Calculated properties

When a 2D form of Bi2SeTe2 is calculated with DFT-LDA (remark: doubtful), the ionization potential is 6.00 eV.
When rhombohedral CrPdO2 in No. 166 is calculated with GGA-PBE (remark: not the ground state), the theoretical band gap is 0.00 eV. Experimentally, it has a band gap of 0 eV (a metal, no gap).
When Na2TaNbO6 in Pmm2 is calculated with GGA-PBE (remark: doubtful), the electron effective mass is 0.43 m_e.
When tetragonal WTiO5 in No. 107 is calculated with PBEsol+U, the volume is 17.5 Å³/atom.
We ran PET-OMat-S (machine-learned potential) on GaPb3 in Fm-3m and found that its shear modulus (Hill average) is 4.06 GPa, its Young's modulus (Hill average) is 11.76 GPa, its elastic constant C11 is 38.00 GPa, its elastic constant C12 is 37.13 GPa, its elastic constant C44 is 11.54 GPa and its Poisson's ratio (Hill average) is 0.448.
We ran optB88-vdW on TiWC in P3m1 and found that its volume is 12.6 Å³/atom.
When NiFe in R-3m (+1.6% biaxial strain in the (0001) plane) is calculated with GGA-PBE (remark: doubtful), the energy relative to the unstrained cell is 5.795 meV/atom.
When Ba2CuWO6 in Fm-3m (+3.6% shear strain between [110] and [001]) is calculated with DFT-LDA, the density of states within about 0.2 eV of the Fermi level is 0.393 states/eV per atom and the largest spin moment on one atom is 0.000 μB.
We ran MACE-MPA-0 (machine-learned potential) on Pb2FeH6 in Fm-3m and found that its shear modulus (Hill average) is 6.41 GPa, its Young's modulus (Hill average) is 18.57 GPa, its elastic constant C11 is 85.90 GPa, its elastic constant C12 is 45.16 GPa, its elastic constant C44 is 2.17 GPa and its Poisson's ratio (Hill average) is 0.447.
When orthorhombic ordered Zn0.75Hg0.25Te in No. 38 (Ima2-ordered) is calculated with PBE+D4 (remark: doubtful: it includes the strain energy of another functional's geometry), the formation energy is -0.31 eV/atom.
When rhombohedral BiKTe2 in No. 166 (same cell size and shape as TlBiTe2) is calculated with GGA-PBE, the theoretical smallest direct gap is 1.257 eV.
We ran r2SCAN meta-GGA on orthorhombic CeEu3O4 in No. 38 (external pressure of 15 GPa) and found that its magnetic moment is 2.86 μB/atom.